MgLa2Ni2 (P4/mbm): theory against experiment

Lattice constant c: calculated: PBE 3.932 Å; PBEsol 3.862 Å | lab: 3.926 Å (Mo2FeB2 type); 3.944 Å (Mo2FeB2 type)
Lattice constant a: calculated: PBEsol 7.49 Å; PBE 7.589 Å | lab: 7.645 Å (X-ray diffraction); 7.654 Å (Mo2FeB2 type)